First-principles data

orthorhombic ordered Mg0.75Zn0.25O (Pmmm) by BLYP+D3 -> heat of formation -2.74 eV per atom
monoclinic NaAlS2 (C2), at the lattice parameters of NaAlSe2 by r²SCAN -> ε_s 4.7
tetragonal ordered Sn0.3Si0.7 (I-4m2), biaxial ε_∥ = -1%, (001) plane by SevenNet-0 (machine-learned potential) (remark: doubtful: it relaxed to a cell whose proportions differ from the given one's by over 8%; without LO-TO splitting) -> highest Γ-point phonon frequency 432 cm^-1
tetragonal cobalt disilicide (I4/mcm) by r²SCAN+rVV10 -> cell volume per atom 11.8 Å^3/atom [experimental value: CoSi2 (Fm-3m): volume 12.87 Å³/atom (diffraction)]
rhombohedral KSr2InBr6 (R3) by r²SCAN (remark: without LO-TO splitting) -> highest Γ-point phonon frequency 149 cm^-1
orthorhombic Ba2Sr3Pd (Immm), biaxial ε_∥ = -1.6%, (001) plane by HSE -> N(E) within ~0.2 eV of E_F 0.768 states/eV per atom, total energy per atom referenced to zero strain 2.610 meV/atom, average in-plane stress (σ_xx + σ_yy)/2 (tensile > 0) -0.514 GPa
Pt4SiGe3 (Pm) by GGA-PBEsol -> N(E) within ~0.4 eV of E_F 0.264 states/eV per atom, modulus of rigidity (Hill average) 64.05 GPa, aggregate Young's modulus Y (VRH) 171.0 GPa, highest Gamma-point phonon wavenumber of the calculated cell 370.0 cm^-1, mixing energy relative to PtSi and PtGe in the Pnma structure 3.375 meV/atom, ν_VRH 0.335
tetragonal CaLa2Ga3 (P4/mmm), under uniaxial strain of +1.2% in the [001] direction by HSE -> cell volume per atom 26.3 Å^3/atom
tetragonal TaPd6In (P4/mmm) by r²SCAN -> heat of formation -0.54 eV per atom
WMoSe2S2 (P1) by r²SCAN+rVV10 -> direction-averaged hole mass m_h (harmonic mean) 0.823 m0, mixing energy relative to WMoSe4 and WMoS4 in the Cm structure -1.075 meV/atom
Ni2GeSi (Pmc21) by GGA-PBEsol -> electrical resistivity at 300 K 10.0 micro-ohm cm
hexagonal Mg4Pd2GaAl (P-6m2) by GGA-PBEsol -> cell volume per atom 17.8 Å^3/atom
tetragonal YPdZnSi2 (I-4m2) by r²SCAN -> lattice constant a 4.024 angstrom, c-axis length 10.37 angstrom, crystal density 6.266 g/cm3, avg. NN distance r_NN 2.531 angstrom
rhombohedral PbBi2O4 (R-3m) by rVV10 -> lowest zone-center optical phonon frequency (negative if imaginary) 35.56 cm^-1
orthorhombic ordered In0.25Al0.75N (Amm2), biaxial ε_∥ = +1.5%, (001) plane by r²SCAN+D3(BJ) -> theoretical E_g (direct) 2.435 eV
orthorhombic Ti6HfNb2In3 (Cmmm), biaxial ε_∥ = +2.4%, (001) plane by GGA-PBEsol -> lowest zone-center optical phonon frequency (negative if imaginary) 39.15 cm^-1